Calculated properties

With GLLB-SC, we obtain for Ge1 O8 Si3 [#5] ((001) in-plane biaxial strain of +1%, no out-of-plane cell relaxation) (remark: doubtful) a hole mass (harmonic mean over directions) of 2.914 m_e.

With r2SCAN, we obtain for cadmium tetraphosphide (CdP₄) [#92] a hole mass (harmonic mean over directions) of 1.283 m_e.

Calculations on Br8 Cd1 Li3 Na3 [#12] (+0.75% biaxial strain parallel to (100)) with PW91 (remark: doubtful) yield a hole mass (harmonic mean over directions) of 1.512 m_e.

With r2SCAN, we obtain for w-aluminum nitride a hole mass (harmonic mean over directions) of 0.679 m_e.

Calculations on Mo3 S2 Se6 W1 [#8] ((100) in-plane biaxial strain of -4.5%, no out-of-plane cell relaxation) with PBE+D3(BJ) (remark: doubtful) yield a hole mass (harmonic mean over directions) of 1.543 m_e.

With r2SCAN, we obtain for Ag2 F6 In1 Sc1 [#225] (remark: doubtful: the gap is so narrow that the bands may be inverted) a hole mass (harmonic mean over directions) of 1.466 m_e.

Calculations on SrCaHf2O6 [Amm2] with rev-vdW-DF2 yield a hole mass (harmonic mean over directions) of 0.928 m_e.

Calculations on SrGeO3 [R32] with GLLB-SC (remark: doubtful) yield a hole mass (harmonic mean over directions) of 2.754 m_e.

Calculations on cadmium metastannate (CdSnO₃) [#155] ((0001) in-plane biaxial strain of +3%, no out-of-plane cell relaxation) with r2SCAN (remark: doubtful) yield a hole mass (harmonic mean over directions) of 1.533 m_e.

Calculations on rock-salt silver(I) chloride [#225] ([110] axis strained uniaxially by -1.5%) with GFN1-xTB (tight binding) (remark: doubtful) yield a hole mass (harmonic mean over directions) of 0.963 m_e.

With r2SCAN, we obtain for Pb2ScNbO6 [Amm2] a hole mass (harmonic mean over directions) of 0.597 m_e.

With PBE, we obtain for Ca2 La1 Na1 O12 Ti4 [#111] a hole mass (harmonic mean over directions) of 1.805 m_e.

Calculations on Al3 As5 Ga3 P1 [#156] with LDA yield a hole mass (harmonic mean over directions) of 0.169 m_e, a shear modulus (Hill average) of 44.40 GPa, a Young's modulus (Hill average) of 111.8 GPa, an elastic constant C11 of 145.6 GPa and an elastic constant C12 of 48.48 GPa.

Calculations on Ag1 Ga1 S1 Se1 [#5] (C2 atomic arrangement) with RPBE yield a hole mass (harmonic mean over directions) of 0.324 m_e and an energy relative to the I212121 order of 3.707 meV/atom.

With PBEsol, we obtain for PbSb2O6-type strontium metaantimonate [#162] a hole mass (harmonic mean over directions) of 3.602 m_e.

Calculations on Al2 La1 O6 Y1 [#123] with PBE (remark: doubtful) yield a hole mass (harmonic mean over directions) of 0.834 m_e.

Calculations on MgCrO4 [Cmcm] with optB88-vdW yield a hole mass (harmonic mean over directions) of 2.042 m_e.

With PBEsol, we obtain for Li7 O6 Ta1 [#146] a hole mass (harmonic mean over directions) of 1.138 m_e.

Calculations on cubic strontium stannate [#221] (at 16 GPa) with LDA (remark: doubtful) yield a hole mass (harmonic mean over directions) of 0.936 m_e.

Calculations on O6 Pb2 Sn1 Ti1 [#123] with WC yield a hole mass (harmonic mean over directions) of 0.515 m_e.

Calculations on B1 Ga1 N2 [#189] (at 1 GPa) with rev-vdW-DF2 yield a hole mass (harmonic mean over directions) of 1.157 m_e.

With PBEsol, we obtain for PbFCl [P63/mmc] (+1% uniaxial strain along [0001]) a hole mass (harmonic mean over directions) of 0.811 m_e, an energy relative to the unstrained cell of 0.072 meV/atom and a uniaxial stress, positive in tension of 0.335 GPa.

Calculations on Cu2 Ga1 In1 O4 [#51] ([001] axis strained uniaxially by +1.5%) with PBE (remark: doubtful) yield a hole mass (harmonic mean over directions) of 1.419 m_e.

Calculations on chalcopyrite copper gallium telluride with PBEsol yield a hole mass (harmonic mean over directions) of 0.092 m_e and a melting point of 843.6 K. As measured, CuGaTe2 (I-42d) has a melting point of 870 °C (chalcopyrite). As measured, CuGaTe2 (I-42d) has a hole mass of 0.65 m_e (powder, doped, 300 K, density-of-states mass from measured Seebeck and Hall data).

Calculations on an isolated sheet of lead(II) selenide (PbSe) (ε_biax = +2% in plane) with LDA yield a hole mass (harmonic mean over directions) of 0.120 m_e, an energy relative to the unstrained cell of 9.673 meV/atom and a mean in-plane stress, positive in tension of 1.604 N/m.

With PBE+SOC, we obtain for Mo4 Se7 Te1 [#6] a hole mass (harmonic mean over directions) of 0.929 m_e.

Calculations on Al3 In1 O8 Zn2 [#166] with PBEsol yield a hole mass (harmonic mean over directions) of 1.764 m_e.

With r2SCAN, we obtain for Al1 Ga1 N2 [#156] ((112̄0) in-plane biaxial strain of +1.5%, no out-of-plane cell relaxation) a hole mass (harmonic mean over directions) of 0.651 m_e, an energy relative to the unstrained cell of 7.185 meV/atom and a mean in-plane stress, positive in tension of 6.930 GPa.

With PBE, we obtain for Hf1 Pt1 Se6 Zr1 [#146] a hole mass (harmonic mean over directions) of 0.316 m_e.

With r2SCAN+D3(BJ), we obtain for orthorhombic silicon diselenide [#72] (-1.5% biaxial strain parallel to (001)) a hole mass (harmonic mean over directions) of 1.200 m_e, an energy relative to the unstrained cell of 1.218 meV/atom and a mean in-plane stress, positive in tension of -0.439 GPa.

Calculations on anti-PbCl2-type rubidium sulphide with mBJ yield a hole mass (harmonic mean over directions) of 2.485 m_e.

Calculations on O2 Pb1 Se1 Zr1 [#99] with GLLB-SC (remark: doubtful) yield a hole mass (harmonic mean over directions) of 0.801 m_e.